Simulation summary

The (001) surface of tetragonal tin fluoride (SnF<sub>2</sub>) in #92 (19.3 Å film) was studied in PBE0@PBE, where its valence band maximum below the vacuum level equals 7.01 eV.
Within GGA-PBEsol, a monoclinic intermetallic W<sub>6</sub>Mo(110) slab in #12 (8.6 Å film) is found to have a surface energy γ of 3.80 J m-2.
The (001) surface of orthorhombic tantalum silicide (TaSi<sub>2</sub>) in #70 (13.0 Å film) was studied in GGA-PBEsol, where its N(E) within ~0.2 eV of E<sub>F</sub> equals 0.612 states/eV per atom.
Within MACE-MPA-0 (machine-learned potential), the neutral oxygen vacancy (V<sub>O</sub>) (site 2 of 4) in orthorhombic LaTaO<sub>4</sub> (24-atom cell, from the pure elements) is found to have an energy of formation of 6.43 eV.
tetragonal ordered HfSn<sub>0.5</sub>Si<sub>0.25</sub>Ge<sub>0.25</sub>O<sub>4</sub> in #115 was studied in r²SCAN, where its atomic volume equals 12.0 Å3/atom.
Within PET-OMat-S (machine-learned potential), the (110) surface of cubic indium nitride (InN) in #216 (14.3 Å film) is found to have a surface energy γ of 1.31 J m-2.
Within GGA-PBE, IrRhCu6 in P-6m2 is found to have a N(E) within ~0.4 eV of E<sub>F</sub> of 0.808 states/eV per atom.
Within GGA-PBEsol, a nitrogen-for-oxygen substitution (N<sub>O</sub>) (next to 2 Ru) in tetragonal strontium titanium ruthenium oxide (Sr<sub>2</sub>TiRuO<sub>6</sub>) in #123 (16.7% N) is found to have a lattice parameter a of 5.587 angstrom, a c lattice constant of 3.784 angstrom, an average bond length at the dopant site (2 nearest neighbors) of 1.892 angstrom and a change in average atomic volume of 0.041 %.
Within HSE06@PBE, triclinic ordered Mg<sub>0.75</sub>Zn<sub>0.25</sub>S in #2 is found to have a calculated VBM–CBM gap of 2.73 eV.
orthorhombic BaPbHfZrO<sub>6</sub> in #47 was studied in GGA-PBEsol, where its ⟨ε<sub>∞</sub>⟩ equals 5.720.
a beta-RuP<sub>4</sub>(001) slab (4.7 Å film) was studied in GGA-PBEsol, where its mean nearest-neighbour distance equals 2.222 angstrom, its z<sub>max</sub> − z<sub>min</sub> of the slab's atomic positions equals 4.020 angstrom and its minimum atomic pair distance r<sub>min</sub> equals 2.191 angstrom.
Within GGA-PBE, the (010) surface of orthorhombic iridium molybdenum oxide (IrMoO<sub>5</sub>) in #38 (3.9 Å film) is found to have an E<sub>vac</sub> − E<sub>F</sub> of 5.68 eV.
A copper-for-nickel substitution (Cu<sub>Ni</sub>) (next to 6 Al and 7 Ni) in orthorhombic intermetallic Ni<sub>5</sub>Al<sub>3</sub> in #65 (under -2% of biaxial strain in the (001) plane ({110} on the underlying tetragonal axes), 10% Cu) was studied in revTPSS, where its N(E) within ~0.4 eV of E<sub>F</sub> equals 0.473 states/eV per atom.
tetragonal titanium niobium oxide (TiNbO<sub>4</sub>) in #119 was studied in GGA-PBEsol (remark: doubtful), where its N(E) within ~0.4 eV of E<sub>F</sub> equals 0.502 states/eV per atom, its electron spin polarization in an energy window around E<sub>F</sub> equals 42.78 % and its largest local spin magnetic moment μ<sub>spin</sub> equals 0.406 μB.
Within DFT-LDA, a trigonal MoSiC<sub>2</sub>(11-20) slab in #156 (9.3 Å film) (remark: doubtful: it includes the strain energy of another functional's geometry) is found to have a surface energy γ of 2.29 J m-2.
CdIn2Se4 in Aem2 was studied in PW91, where its atomic volume equals 29.8 Å3/atom.
Within GGA-PBEsol, As substituting for Se (next to 1 Cd, 2 Hg and 1 Zn) in Cd2ZnHgSSe3 in Pm (1 in 12) is found to have a ΔE<sub>sub</sub> of 1.56 eV.
Within DFT-LDA, a sulfur-for-germanium substitution (S<sub>Ge</sub>) (site 3 of 6) in trigonal ordered Si<sub>0.5</sub>Ge<sub>0.5</sub> in #156 (1 in 18) is found to have a lattice parameter a of 3.883 angstrom, a c lattice constant of 19.19 angstrom, an average bond length at the dopant site (4 nearest neighbors) of 2.406 angstrom and a change in average atomic volume of -0.104 %.
rhombohedral ordered GaP<sub>0.2</sub>As<sub>0.8</sub> in #160 was studied in DFT-LDA (remark: doubtful: the gap is so narrow that the bands may be inverted), where its hole effective mass m<sub>h</sub>* harmonically averaged over directions equals 0.046 m_e.
Within AM05, orthorhombic ordered AlP<sub>0.5</sub>As<sub>0.5</sub> in #31 (remark: doubtful) is found to have a hole effective mass m<sub>h</sub>* harmonically averaged over directions of 0.444 m_e.
Within optB88-vdW, CuAu-ordered Ga<sub>0.5</sub>Al<sub>0.5</sub>As in #115 is found to have an atomic volume of 23.6 Å3/atom.
orthorhombic ordered TiVSi<sub>0.5</sub>Ge<sub>1.5</sub> in #42 was studied in GGA-PBEsol, where its N(E) within ~0.4 eV of E<sub>F</sub> equals 0.691 states/eV per atom and its ΔE<sub>mix</sub> vs. Pmm2 TiVGe<sub>2</sub> and Pmm2 TiVSi<sub>2</sub> equals 6.470 meV per atom.
tetragonal silver rhenium technetium oxide (Ag<sub>2</sub>ReTcO<sub>8</sub>) in #82 was studied in r²SCAN, where its formation energy equals -1.32 eV per atom.
wurtzite AlAs in #186 was studied in GFN1-xTB (tight binding), where its atomic volume equals 21.7 Å3/atom. As measured, AlAs (F-43m) has a volume of 22.67 Å³/atom (diffraction).
The neutral scandium vacancy (V<sub>Sc</sub>) in rock-salt ScN (32-atom cell, Sc-rich) was studied in PET-OMat-S (machine-learned potential), where its energy of formation equals 8.93 eV.
a wolframite-type MgWO<sub>4</sub>(010) slab (11.5 Å film) was studied in r²SCAN, where its calculated E<sub>g</sub> (direct) equals 4.010 eV. In experiments on MgWO4 (P2/c), the optical gap is 4.17 eV (at an unstated temperature, by ultraviolet–visible spectroscopy, on a sample made by solid-state reaction).
Within GGA-PBEsol, triclinic gallium scandium aluminum oxide (Ga<sub>4</sub>Sc<sub>3</sub>AlO<sub>12</sub>) in #1 is found to have a density of 4.665 g/cm³, a mean nearest-neighbour distance of 1.875 angstrom, a lattice parameter a of 6.276 angstrom, a unit-cell parameter b of 6.447 angstrom, a c lattice constant of 6.682 angstrom and a mean nearest-neighbour (NN) distance of aluminum for a coordination number of 4 of 1.778 angstrom.
Within EAM (force field), NiFe in P-6m2 is found to have an atomic volume of 10.6 Å3/atom. In experiments on NiFe (P4/mmm), the volume is 11.49 Å³/atom (diffraction).
Within GGA-PBE, a (11-20) film of CaAlSi (about 10 Å thick (on the ordered crystal's own axes), with Ba for the outermost Ca) is found to have a mean nearest-neighbour distance of 2.692 angstrom, a thickness d from the bottommost to the topmost atom of 9.539 angstrom and a substituent–host nearest-neighbor distance in the film of 3.209 angstrom.
Within GGA-PBE, a full-Heusler FeCo<sub>2</sub>Si(110) slab (3.9 Å film) (remark: doubtful: it includes the strain energy of another functional's geometry) is found to have a surface energy γ of 1.94 J m-2.
The (11-20) surface of rhombohedral calcium lead telluride (CaPbTe<sub>2</sub>) in #166 (6.8 Å film) was studied in GGA-PBEsol, where its valence band maximum below the vacuum level equals 4.17 eV.
Within HSE06@PBE, the (100) surface of IrSbTe in Pca21 (9.6 Å film) (remark: doubtful: the step to a band edge, which was taken from another method's bands, may not hold here) is found to have a valence band maximum below the vacuum level of 5.08 eV.